Q: What does PET-OMat-S (machine-learned potential) give for Ga2In4N5As (P3m1, trigonal) (remark: without LO-TO splitting)?
A: The highest zone-center phonon frequency is 595 cm-1.

Task: estimate the r²SCAN result for ZrCs2Br6 (P-3m1, trigonal).
Answer: calculated band gap 3.17 eV
In experiments on ZrCs2Br6 (Fm-3m), the optical gap is 3.76 eV (nanostructure, UV-visible absorption onset).

Task: estimate the r²SCAN result for Pb3GeS4 (R-3m) (remark: doubtful).
Answer: hole mass (harmonic mean over directions) 0.122 m_e

Task: estimate the r2SCAN+D3(BJ) result for VF5 (Cc, monoclinic) (at 1.5 GPa).
Answer: lowest optical phonon at the zone centre (negative if imaginary) 12.50 cm⁻¹

Task: estimate the MACE-MPA-0 (machine-learned potential) result for Cu2LaMg (R-3m, rhombohedral).
Answer: volume 21.4 Å³/atom

Q: What does GGA-PBEsol give for Sn2Pd2Ba (C2/m, monoclinic) (+2.4% uniaxial strain along [100])?
A: The lowest optical phonon at the zone centre (negative if imaginary) is 56.67 cm⁻¹.

Task: estimate the r²SCAN result for FeRuZrSc (F-43m, cubic) (-1.5% biaxial strain in the (001) plane).
Answer: density of states within about 0.2 eV of the Fermi level 0.502 states/eV per atom, mean Fermi velocity 5.512 10⁵ m/s, energy relative to the unstrained cell 8.008 meV/atom and mean in-plane stress, positive in tension -5.441 GPa

Q: What does TASK give for wurtzite CdTe (+3% biaxial strain in the (11-20) plane, other dimensions held)?
A: The calculated band gap is 1.66 eV.
In the lab, CdTe (P63mc) shows a band gap of 1.47 eV (film, UV-Vis absorption).

Task: estimate the PET-OMAD-S (machine-learned potential) result for ZrSi (F-43m, cubic).
Answer: volume 27.0 Å³/atom
Experimentally, ZrSi (Cmcm) has a volume of 17.49 Å³/atom (diffraction).

Q: What does HSE06+D3 give for Mg2ClI3 (Pm)?
A: The lattice constant a is 6.975 Å, the lattice constant b is 4.045 Å, the lattice constant c is 6.953 Å, the density is 3.936 g/cm³, the mean distance to the nearest neighbour is 2.728 Å and the mean distance from Cl to its 3 nearest neighbours is 2.586 Å.

Task: estimate the r2SCAN+D3(BJ)-ATM result for Sr2ZnO2I2 (C2/m).
Answer: calculated band gap 4.00 eV

Task: estimate the MVS result for Sc2CuLiSe4 (I-42m, tetragonal).
Answer: calculated band gap 1.92 eV

Task: estimate the r²SCAN result for Sn8S3SeTe4 (R-3m, rhombohedral).
Answer: volume 28.5 Å³/atom

Q: What does r²SCAN give for NiTi2 (I4/mmm, tetragonal)?
A: The density of states within about 0.2 eV of the Fermi level is 0.703 states/eV per atom and the mean Fermi velocity is 3.709 10⁵ m/s.

Q: What does SCAN give for ordered BeS0.5Se0.5 (P-4m2, tetragonal) (at 3 GPa)?
A: The calculated band gap is 2.89 eV.

Task: estimate the r2SCAN+SOC result for Ni2PtFe (P4/mmm, tetragonal).
Answer: density of states within about 0.2 eV of the Fermi level 0.579 states/eV per atom, largest spin moment on one atom 3.313 μB and largest orbital moment on one atom, in size 0.074 μB

Q: What does HSE give for MnSr2O3 (Immm, orthorhombic) (+1% uniaxial strain along [010]) (remark: doubtful: the k-mesh, or the interpolation on it, may be too coarse)?
A: The net magnetic moment is 0.61 μB/atom.

Task: estimate the PET-OMat-S (machine-learned potential) result for RuIrMoW (Pmmm, orthorhombic).
Answer: formation energy -0.14 eV/atom

Task: estimate the rSCAN result for Rh2Ge (P-62m, hexagonal).
Answer: calculated band gap 0.00 eV

Task: estimate the LDA result for Ga4PN2Sb (Pm, monoclinic) (remark: doubtful: it relaxed to a cell whose proportions differ from the given one's by over 8%).
Answer: volume 15.9 Å³/atom

Q: What does HSE give for Li3PO4 (I-42m, tetragonal)?
A: The lowest optical phonon at the zone centre (negative if imaginary) is 251.7 cm⁻¹.

Task: estimate the HSE06+D3(BJ) result for HfNbSn2S4Se4 (P-1).
Answer: density of states within about 0.4 eV of the Fermi level 0.170 states/eV per atom

Task: estimate the GGA-PBEsol result for Ta2Hf (P6/mmm, hexagonal).
Answer: calculated band gap 0.00 eV

Q: What does HSE give for NiZn3Ru4P4 (P-43m, cubic)?
A: The volume is 13.8 Å³/atom.

Q: What does N12 give for In4AsPBi2 (I-4, tetragonal)?
A: The lowest optical phonon at the zone centre (negative if imaginary) is 34.64 cm⁻¹.

Q: What does rVV10 give for GaTlSSe (C2/m, monoclinic) (+1.5% uniaxial strain along [100]) (remark: without LO-TO splitting)?
A: The highest zone-center phonon frequency is 275 cm-1.

Task: estimate the r²SCAN result for wurtzite InSb (+0.75% uniaxial strain along [0001]) (remark: without LO-TO splitting).
Answer: highest zone-center phonon frequency 175 cm-1
In experiments on unstrained InSb (zinc blende, F-43m), the highest zone-centre phonon is 180 cm⁻¹ (Raman spectroscopy).

Q: What does LDA give for ScRbSbH (P3m1, trigonal)?
A: The calculated smallest direct gap is 1.844 eV.

Q: What does r²SCAN give for Au2LaSi2 (I4/mmm, tetragonal)?
A: The lowest optical phonon at the zone centre (negative if imaginary) is 57.80 cm⁻¹.

Q: What does r2SCAN+D3(BJ)-ATM give for BiLi2Rb2Cs2Sb (Pm, monoclinic)?
A: The volume is 41.3 Å³/atom.

Q: What does GGA-PBEsol give for PbLa2TiO6 (R-3) (remark: doubtful)?
A: The mean electron effective mass is 2.47 m_e.

Q: What does GGA-PBEsol give for Bi2AsN (P4/mmm, tetragonal)?
A: The density is 9.711 g/cm³, the mean distance to the nearest neighbour is 2.778 Å, the lattice constant a is 3.950 Å, the lattice constant c is 5.555 Å and the mean distance from the Bi site to its 6 nearest neighbours is 2.788 Å.